DFT results

When a (100) slab of GaAlP2 [#115] (d_slab = 17.5 Å) is calculated with PBE, the electron affinity is 4.4 eV. When AlInO3 [C2/m] is calculated with SevenNet-l3i5 (machine-learned potential), the bulk modulus is 139 GPa. We ran revPBE on a neutral Se vacancy (next to 3 Bi) in a sheet of Bi3SbSe3Te3 (20-atom simulation cell) and found that its electron affinity is 4.4 eV. When a (0001) slab of Rh3Si2 [#164] (d_slab = 15.1 Å) is calculated with PBE (remark: doubtful: it includes the strain energy of another functional's geometry), the surface energy is 1.6 J/m². We ran r2SCAN on a neutral Si vacancy in β-Si3N4 [P63/m] (42-atom cell) and found that its mean outward shift of the defect site's first shell of neighbours is 0.123 Å and its largest shift of a host atom is 0.209 Å. We ran PBE on a (11-20) slab of hcp Cu [#194] (d_slab = 3.8 Å) and found that its mean distance to the nearest neighbour is 2.480 Å, its distance between the film's outermost nuclei is 2.450 Å and its shortest distance between two atoms is 2.450 Å. We ran MACE-MPA-0 (machine-learned potential) on Mg2CdZn3O6 [#5] and found that its volume is 13 Å³ per atom. When bulk Al2O3 (R-3c) is measured, the band gap is 9.0 eV. When a (11-20) slab of Al2O3 [#160] (d_slab = 6.0 Å) is calculated with LDA, the theoretical smallest direct gap is 4.060 eV. When a (110) slab of Li2ClBr [#123] (d_slab = 5.3 Å) is calculated with PBE, the surface energy is 0.1 J/m². When Cd4S2TeSe [#6] is calculated with PBEsol, the bulk modulus is 53 GPa. Experiment gives BaAg2As2 (I4/mmm) a volume of 23.02 Å³/atom (295 K, diffraction). We ran PET-OMAD-S (machine-learned potential) on BaAg2As2 [#139] and found that its volume is 23 Å³ per atom. When the (0001) surface of hexagonal-diamond Ge [P63/mmc] (16.7 Å film, hydrogen-capped) is calculated with rSCAN, the electron affinity is 4.3 eV. We ran PET-MAD-S 1.6 (machine-learned potential) on ZrSiC2 [#8] and found that its formation energy is -0.2 eV per atom. When a 2D form of HfPtS2Se2 [#6] (number of layers: 1) is calculated with r²SCAN+D3(BJ) (remark: doubtful), the electron affinity is 5.2 eV. When a (10-10) slab of Sc2InGaO6 [#164] (d_slab = 11.7 Å) is calculated with PBEsol, the mean distance to the nearest neighbour is 2.025 Å, the distance between the film's outermost nuclei is 10.85 Å and the shortest distance between two atoms is 1.884 Å. We ran PBE+D3(BJ) on Sn2S2SeTe [#156] (with +1% equibiaxial strain parallel to (0001) in the ordered crystal's frame) and found that its lattice constant a is 3.837 Å and its lattice constant c is 11.90 Å.